r²SCAN run on AlB2-type YB2 finished: phonon resistivity ρ_ph perpendicular to c at room temperature = 14.17 uOhm cm, c-axis electron-phonon resistivity at room temperature = 15.67 uOhm cm, dimensionless electron–phonon coupling λ_el-ph = 0.414, electron MFP at room temperature = 9.720 nm; vs lab value: resistivity = 39 μΩ cm (single crystal, in the basal plane, 293 K), resistivity = 39 μΩ cm (300 K)
PBE+D3 run on CaSrO2 [No. 123] (remark: doubtful: it includes the strain energy of another functional's geometry) finished: ΔH_mix relative to SrO (Fm-3m) and CaO (Fm-3m) = 51.06 meV per atom
r²SCAN run on BN [No. 187], (0001) in-plane biaxial strain of -4.5% (remark: doubtful) finished: hole effective mass m_h* harmonically averaged over directions = 0.883 m_e
PBEsol run on SnSi3 [P3m1], -1.6% biaxial strain in the (0001) plane finished: polycrystalline shear modulus in the Voigt-Reuss-Hill approximation = 39.88 GPa, isotropic Young's modulus in the Voigt–Reuss–Hill (VRH) scheme = 102.9 GPa, elastic modulus C11 = 135.8 GPa, elastic modulus C12 = 64.24 GPa, elastic modulus C13 = 40.09 GPa, elastic modulus C33 = 174.8 GPa
GW (G0W0@PBE) run on rhombohedral NbKO3 [No. 160], (0001) in-plane biaxial strain of -0.75% finished: calculated band gap = 3.38 eV
PET-OMAD-S (machine-learned potential) run on Ir2LaSi2 [No. 139] (remark: without LO-TO splitting) finished: top zone-centre optical mode = 405 1/cm
SCAN run on InBN2 [No. 115] finished: calculated band gap = 1.08 eV
PBEsol run on HgMg2SSe2 [No. 119] finished: calculated band gap = 1.02 eV